DFT-PBE predicts that TaAsP (space group P2/m) has a ΔHf of -0.56 eV/atom.
When RuP4 (P-1) is measured, a = 4.713 Å (diffraction, on the paper's own axes). DFT-PBEsol gives triclinic RuP4 an a-axis length of 4.696 Å, a unit cell dimension b of 7.130 Å and a unit-cell parameter c of 7.507 Å.
DFT-PBE gives the ordered W0.5Mo0.5 (100) surface (space group Cmmm) (9.4-Å-thick slab) (remark: doubtful) a density of states within about 0.2 eV of the Fermi energy of 1.002 states/eV per atom.
DFT (LDA) predicts that a sheet of 2H-WTe2 (space group P63/mmc) (1 layer) has a ΔHf of -0.07 eV/atom.
HSE06@PBE gives a sheet of In2TeSe (space group P63mc) (2 layers) a calculated Eg^dir of 1.427 eV.
DFT-PBE gives the (100) surface of GeSiO4 (space group Pmn21) (7.0 Å film) an ionization potential (IP) of 6.82 eV.
DFT-PBE gives the (001) surface of Hf2ZrC3 (space group Immm) (5.0 Å film) an E_surf of 3.68 J/m^2.
vdW-DF-cx gives the LiLaSb2 (100) surface (space group P4/nmm) (6.5-Å-thick slab) (remark: doubtful: it includes the strain energy of another functional's geometry) an E_surf of 1.18 J/m^2.